Calculated properties

Q: What does PBEsol+SOC give for intermetallic Ir10CoNi [I4/mmm, No. 139]?
A: The density of states within about 0.4 eV of the Fermi level is 1.115 states/eV per atom, the largest spin moment on one atom is 1.385 μB and the largest orbital moment on one atom, in size is 0.091 μB.

Task: estimate the PET-OMAD-S (machine-learned potential) result for the magnesium cadmium telluride MgCdTe2 [I-42d, No. 122].
Answer: mean lattice thermal conductivity at 300 K 4.562 W/(m K), lattice thermal conductivity across the c axis at 300 K 4.537 W/(m K), lattice thermal conductivity along the c axis at 300 K 4.612 W/(m K) and mean lattice thermal conductivity at 300 K with a single isotope of each element 4.632 W/(m K)

Task: estimate the HSE06 hybrid DFT result for L10 PdZn [P4/mmm].
Answer: density of states within about 0.4 eV of the Fermi level 0.257 states/eV per atom

Task: estimate the DFT (PBEsol) result for intermetallic ZnLa2 [C2/c, No. 15].
Answer: mean distance from the Zn site to its 12 nearest neighbours 3.389 Å

Q: What does r2SCAN meta-GGA give for intermetallic Ca2PdNiZn [Imm2, No. 44] (at 5 GPa)?
A: The volume is 19 Å³/atom.

Task: estimate the DFT (PBEsol) result for the barium strontium calcium selenide BaSr2CaSe4 [Cmmm, No. 65].
Answer: static dielectric constant 12

Q: What does r2SCAN meta-GGA give for tetragonal SrWO4 (-1.6% [110] uniaxial strain)?
A: The volume is 15 Å³/atom.

Task: estimate the DFT-LDA result for tetragonal GeO2 (+3.6% shear deformation between [001] and [100]).
Answer: calculated smallest direct gap 1.729 eV
In experiments on unstrained GeO2 (rutile, P42/mnm), the band gap is 4.68 eV.

Task: estimate the HSE06 hybrid DFT result for monoclinic InVO4 [C2/m].
Answer: calculated band gap 4.5 eV

Q: What does GW (G0W0@r2SCAN) give for CuGaTe2 [P-4m2] (remark: doubtful)?
A: The calculated band gap is 0.4 eV.
As measured, CuGaTe2 (chalcopyrite, I-42d) has a band gap of 1.23 eV.

Task: estimate the DD-r2SCANH result for fluorite CaF2 (+3.38% shear deformation between [110] and [001]).
Answer: calculated smallest direct gap 13.01 eV
As measured, unstrained CaF2 (Fm-3m) has a smallest direct gap of 12.1 eV (far-UV reflectance).

Q: What does MACE-MPA-0 (machine-learned potential) give for intermetallic YSc2Al6 [P6/mmm, No. 191]?
A: The shear modulus (Hill average) is 64.04 GPa, the Young's modulus (Hill average) is 150.2 GPa, the elastic constant C11 is 178.0 GPa, the elastic constant C12 is 38.89 GPa, the elastic constant C13 is 39.03 GPa and the elastic constant C33 is 112.5 GPa.

Q: What does r2SCAN+D3(BJ) give for Sc2BiSbSe4Te2 [Cm, No. 8]?
A: The hole mass (harmonic mean over directions) is 0.412 m_e.

Q: What does HISS+SOC give for L12 Pt3Sn [Pm-3m, No. 221] (biaxially strained by +0.5% in the (111) plane) (remark: without LO-TO splitting)?
A: The highest zone-center phonon frequency is 179 cm-1.

Q: What does DFT (PBEsol) give for Sc3NiAu2 [P4/mmm]?
A: The resistivity times mean free path, ρλ (along c) is 10.94 10⁻¹⁶ Ω m².

Q: What does r2SCAN+D4 give for Al7GaC2O8 [Cm]?
A: The mean electron effective mass is 0.39 m_e.

Task: estimate the HISS result for In4Al3As2Sb5 [R3m, No. 160] (+3% [0001] uniaxial strain).
Answer: volume 31 Å³/atom

Q: What does DFT (PBEsol) give for the zinc selenide ZnSe [R3m, No. 160] (biaxially strained by +2% in the (0001) plane)?
A: The energy relative to the unstrained cell is 7.057 meV/atom and the mean in-plane stress, positive in tension is 2.462 GPa.

Task: estimate the r2SCAN meta-GGA result for LiCuAl2S4 [I-4] (remark: without LO-TO splitting).
Answer: highest zone-center phonon frequency 439 cm-1

Q: What does WC give for ScAlN2 [P4/mmm] (+2.4% biaxial strain in the (001) plane)?
A: The energy relative to the unstrained cell is 14.56 meV/atom and the mean in-plane stress, positive in tension is 9.399 GPa.

Q: What does PET-MAD-S 1.6 (machine-learned potential) give for RbIF [I4/mmm]?
A: The lowest optical phonon at the zone centre (negative if imaginary) is 39.31 cm⁻¹.

Q: What does DFT (PBEsol) give for intermetallic DyAu3Ga2 [P6/mmm, No. 191]?
A: The volume is 19 Å³/atom.

Q: What does SevenNet-0 (machine-learned potential) give for TaMo3CN3 [P3m1, No. 156] (remark: without LO-TO splitting)?
A: The highest zone-center phonon frequency is 722 cm-1.

Q: What does rSCAN give for ZrAuAg2 [I4/mmm]?
A: The density of states within about 0.2 eV of the Fermi level is 0.581 states/eV per atom and the mean Fermi velocity is 4.314 10⁵ m/s.

Task: estimate the PET-OMat-S (machine-learned potential) result for the strontium magnesium copper silicide SrMgCu2Si2 [P-3m1, No. 164].
Answer: shear modulus (Hill average) 44.23 GPa, Young's modulus (Hill average) 109.2 GPa, elastic constant C11 155.9 GPa, elastic constant C12 41.79 GPa, elastic constant C13 31.88 GPa and elastic constant C33 107.2 GPa

Task: estimate the rev-vdW-DF2 result for intermetallic TiPt3 [I4/mmm, No. 139].
Answer: density of states within about 0.2 eV of the Fermi level 0.626 states/eV per atom and mean Fermi velocity 3.227 10⁵ m/s

Task: estimate the PET-OMat-S (machine-learned potential) result for the manganese cobalt gold nitride MnCo2AuN [P4/mmm, No. 123].
Answer: bulk modulus 170 GPa

Task: estimate the r2SCAN meta-GGA result for intermetallic Ta3Mo5 [Im-3m, No. 229].
Answer: density of states within about 0.2 eV of the Fermi level 0.484 states/eV per atom, shear modulus (Hill average) 97.18 GPa, Young's modulus (Hill average) 258.0 GPa, elastic constant C11 434.3 GPa, elastic constant C12 157.1 GPa and elastic constant C44 76.37 GPa

Task: estimate the DFT (PBEsol) result for intermetallic ZrNi5 [Cmmm, No. 65] (in the TiNi5 lattice).
Answer: density of states within about 0.2 eV of the Fermi level 0.891 states/eV per atom

Task: estimate the r2SCAN+SOC result for the cadmium copper antimonide CdCuSb2 [Amm2, No. 38].
Answer: volume 25 Å³/atom

Task: estimate the HSE06 hybrid DFT result for the magnesium scandium germanide MgScGe2 [P4/mmm, No. 123] (remark: without LO-TO splitting).
Answer: highest zone-center phonon frequency 274 cm-1

Task: estimate the BEEF-vdW result for Sn2CGe [Fmm2, No. 42].
Answer: formation energy 0.5 eV/atom